| Formula | Symmetry | Case | Functional | Remark | Calculated band gap [eV] | expt. |
|---|---|---|---|---|---|---|
| Ca2VO4 (calcium vanadium oxide) | I4/mmm | using the Sr2VO4 cell parameters | PBEsol+DMFT | - | 0.0 | - |
| C18H12N2S2 | P-1 | at 4 GPa | HSE06+D3(BJ) | doubtful: the result may owe much to the strain of another method's geometry | 0.0 | - |
| alpha-zinc phosphide | - | - | evGW0@r2SCAN | - | 1.1 | band gap = 1.5 eV (300 K, direct) |
| MgCs2Br2Cl2 | I4/mmm | - | optB88-vdW | - | 4.1 | - |
| molybdenum disulfide | P-6m2 | under biaxial strain of +1.5% in the (0001) plane | LDA | - | 0.8 | - |
| tritin tetroxide | P2_1/c | under biaxial strain of -1.5% in the (100) plane | HSE | - | 2.4 | Sn3O4 (P21/c): band gap = 2.46 eV (powder, nanostructure, UV-vis diffuse reflectance) |
| Pt2CoPdNi4Si4 | Amm2 | - | HSEsol | - | 0.0 | - |
| NbTl2Br2I4 | I4/mmm | - | rVV10 | - | 0.0 | - |
| Pb3SnCd2Te6 (lead tin cadmium telluride) | P-3m1 | - | GGA-PBEsol | - | 0.0 | - |
| KNaTa2O6 (potassium sodium tantalum oxide) | Amm2 | 5 GPa | HSE06@PBE | - | 4.1 | - |
| intermetallic Cu3AuSn6 | R-3m | -2% uniaxial deformation along [0001] | HSE | - | 0.0 | - |
| Y2S2Se | C2 | - | HSE | - | 2.5 | - |
| 1T-hafnium disulfide | - | +2% uniaxial deformation along [0001] | HSE12 | - | 2.2 | HfS2 (P-3m1): band gap = 1.96 eV (n-type) |
| Mg4BC | P3m1 | - | PBEsol+D3 | - | 0.0 | - |
| CsPo | Pbam | under biaxial strain of +1% in the (001) plane | HSE | - | 1.3 | - |
| In2AsPO6 | R3m | - | LMBJ | - | 4.0 | - |